Within SCAN, fluorapatite (Ca5(PO4)3F) is found to have a unit-cell edge length a of 9.331 Å and a unit-cell parameter c of 6.856 Å. In the lab, it shows a = 9.368, c = 6.887 Å (fluorapatite).
cubic Hf3N4 [I-43d] was studied in r2SCAN0, where its calculated direct band gap equals 2.90 eV. In experiments on Hf3N4 (I-43d), the band gap is 1.8 eV (cubic Th3P4 type, nearly direct; spectroscopy combined with theory, soft X-ray spectroscopy).
Within HSE06, corrected for spin-orbit coupling, Ba2 Bi1 In1 S5 [Cmc21] is found to have a ΔH_f of -1.36 eV per atom.
inverse spinel MgFe2O4 [Imma] was studied in vdW-DF2 (remark: the same as without the splitting, since it is a metal in vdW-DF2), where its highest zone-centre mode frequency (LO/TO splitting included) equals 584 cm⁻¹.
epsilon-FeSi [P213] was studied in rVV10, where its isotropic modulus of rigidity equals 140 GPa, its polycrystalline Young's modulus E equals 344 GPa, its isotropic Poisson's ratio equals 0.229, its single-crystal elastic constant C11 equals 378 GPa, its single-crystal elastic constant C12 equals 129 GPa and its single-crystal elastic constant C13 equals 129 GPa. As measured, FeSi (P213) has a shear modulus of 116.5 GPa (ultrasonic interferometry with synchrotron X-rays), a Young's modulus of 310 GPa, a C11 of 316.7 GPa (single crystal, 300 K) and a C12 of 112.9 GPa (single crystal, 292.8 K, ultrasonic pulse-echo).
alpha-CsCl was studied in r2SCANh (remark: without LO-TO splitting), where its highest optical phonon frequency at Γ equals 95 cm⁻¹. Measurements on CsCl (Pm-3m) find a highest zone-centre phonon of 101 cm⁻¹ (film, far-infrared transmission).
Au1 Eu1 Sb1 [P63/mmc] was studied in revPBE, where its longitudinal velocity of sound equals 2.88 km/s, its transverse speed of sound equals 1.59 km/s and its θ_Debye equals 171 K.
szomolnokite (FeSO4·H2O) was studied in LAK, Reuss's bound, as under hydrostatic pressure, where its compression modulus equals 50 GPa. In experiments on FeSO4·H2O (C2/c), the bulk modulus is 45 GPa (high-pressure diffraction).
Heusler Co2MnSi [Fm-3m] was studied in BLYP, where its cell volume per atom equals 11.6 A^3/atom. When Co2MnSi (Fm-3m) is measured, the volume is 11.09 Å³/atom (diffraction).
gamma-CuBr [F-43m] was studied in HSEsol (remark: of the electrons alone, at long wavelengths), where its refractive index n equals 2.09 and its optical birefringence equals 0.000. Experimentally, CuBr (F-43m) has a refractive index of 2.12 (cubic).
Within r²SCAN, La2 S5 Zr1 [Pnma] is found to have a ΔH_f of -2.30 eV per atom.
Within HSE06, Cd1 Te1 is found to have a calculated band gap of 1.49 eV. In the lab, it shows a band gap of 1.45 eV (cubic).
B3 K1 O5 [P21/c] was studied in revTPSS, where its cell volume per atom equals 12.4 A^3/atom.
marcasite-type RuSb2 [Pnnm] was studied in r2SCANh, where its θ_Debye equals 386 K. In the lab, RuSb2 (Pnnm) shows a Debye temperature of 359 K (single crystal, calorimetric, specific heat).
Within HSE06, B2 O10 Pb4 S1 [P21/c] is found to have a cell volume per atom of 15.1 A^3/atom. Experimentally, it has a volume of 14.55 Å³/atom (294 K, diffraction).
Within PBE0, vacancy-ordered double perovskite Cs2SnBr6 is found to have a cell volume per atom of 38.4 A^3/atom.
Cs2 P2 Se6 Sn1 [P21/c] (based on the r²SCAN-rVV10 crystal structure) was studied in r2SCANh, where its calculated direct band gap equals 2.77 eV. In the lab, it shows a band gap of 2.06 eV (monoclinic).
Within r²SCAN, α-Co2Si is found to have a crystal cohesive energy of 5.00 eV per atom.
Within optB88-vdW, monoclinic Bi2O3 is found to have a longitudinal velocity of sound of 3.40 km/s, a transverse speed of sound of 1.85 km/s and a θ_Debye of 237 K. In the lab, it shows a Debye temperature of 316 K (α).
Within r2SCANh, scheelite-type PbWO4 [I41/a] (geometry: r2SCAN) is found to have a calculated direct band gap of 4.47 eV. When it is measured, the band gap is 3.9 eV (scheelite).
rocksalt YbTe (based on the r²SCAN-rVV10 crystal structure) was studied in mBJ, where its calculated band gap equals 0.00 eV. As measured, it has a band gap of 2.0 eV.
HoRh [Pm-3m] was studied in BLYP, where its ΔH_f equals -0.99 eV per atom. Experimentally, it has a formation enthalpy of -174 kJ/mol (298 K, high temperature calorimetry).
K2NiF4-type Sr2TiO4 was studied in MS2, where its calculated direct band gap equals 2.55 eV.
DyNiSb [F-43m] (on the r2SCAN structure) was studied in DD-r2SCANH (remark: 4f levels left out), where its calculated direct band gap equals 1.53 eV.
Within r2SCANh, B2 TmZn is found to have a ΔH_f of -0.40 eV per atom.
Within B3LYP, monoclinic KClO3 [P21/m] is found to have a calculated band gap of 7.54 eV. Measurements on it find a band gap of 8.0 eV (reflection and photoemission yield spectra).
K3Nb2AsSe11 [Cc] was studied in rev-vdW-DF2, where its unit-cell edge length a equals 14.899 Å, its lattice parameter b equals 12.901 Å, its unit-cell parameter c equals 9.890 Å and its angle between the a and c axes equals 100.05 degrees.
Within BLYP, F5 Mo1 [C2/m] (remark: it relaxed far from the starting structure) is found to have a Mo spin moment of 0.45 μ_B.
Within PBE0, zircon-type TbPO4 is found to have a static relative permittivity of 8.4. As measured, TbPO4 (I41/amd) has a static permittivity of 8.5 (ceramic, microwave frequency).
Within r2SCAN0, willemite (Zn2SiO4) is found to have a ΔH_f of -2.35 eV per atom. As measured, it has a formation enthalpy of -1636.7 kJ/mol, or -2.4233 eV/atom (298 K).
Within revPBE, MnTiO3-I is found to have a Mn spin moment of 3.98 μ_B. When MnTiO3 (R-3) is measured, the ordered moment is 4.529 μB (for Mn, 5 K, neutron powder diffraction).
rhombohedral B4C [R-3m] was studied in BLYP, where its unit-cell edge length a equals 5.676 Å and its unit-cell parameter c equals 12.169 Å. Experimentally, it has a = 5.598, c = 12.12 Å (boron carbide type).